Computed values

GaSe, doped with 10^17 cm⁻³ Cd, grown at 900 °C with anion share 1 by VASP (PBEsol with hybrid band edges) -> log10 of the hole concentration in cm⁻³ 15.97, acceptor ionization energy 0.177 eV, solute supersaturation Δμ -0.377 eV
YRe$_4$Si$_2$ in Cmmm by DFT-PBE -> net magnetization 0.00 Bohr magnetons per atom
Th$_2$Ir$_2$In in P4/mbm, (201) surface plane by RPBE -> adsorption energy of atomic oxygen at the GGA-RPBE level -1.71 eV
three-coordinated O vacancy next to the Sr dopant in HfO$_2$ (Δμ(O) = −2 eV) by our DFT code (r2SCAN, Freysoldt) (remark: Fermi level 2 eV below the conduction edge) -> ΔE$_{form}$ 2.82 eV
Zn4SiTe6 in P21 by r2SCAN+rVV10 -> calculated bandgap 1.35 eV
Rh$_2$BeSi in P2$_1$ by DFT-r2SCAN -> net magnetization 0.00 Bohr magnetons per atom
Hf3Si2N6 in P-3m1 by DFT-r2SCAN -> crystal density 8.72 g/cc, E$_{hull}$ (compound itself excluded from the hull) 174 meV atom⁻¹, cohesive energy of the solid 6.66 eV atom⁻¹, N(E$_F$) 0.17 per eV per atom
zinc-blende Ge$_{0.5}$Si$_{0.5}$, (210) surface plane by r2SCAN+rVV10 -> ionization potential (IP) 4.87 eV
Ba$_2$ZnCl$_6$ in P2$_1$ by r2SCAN+rVV10 -> net magnetization 0.00 Bohr magnetons per atom
Cd recoil in GaP under +1.5% strain by PBEsol Born-Oppenheimer dynamics -> threshold displacement energy 6.58 eV
Mg-doped CuGaO$_2$ (10^19.6 cm⁻³) grown at 600 °C with an anion share of 0.6 and a Cu share of 1 by our DFT code (r2SCAN) -> log10 of the hole concentration in cm⁻³ 18.89, acceptor ionization energy 0.452 eV, solute supersaturation Δμ -0.668 eV
La3WO6Cl3 in P63/m by DFT-r2SCAN -> average volume per atom 16.2 Å³ per atom [experimental value: volume 16.01 Å³/atom (295 K, diffraction)]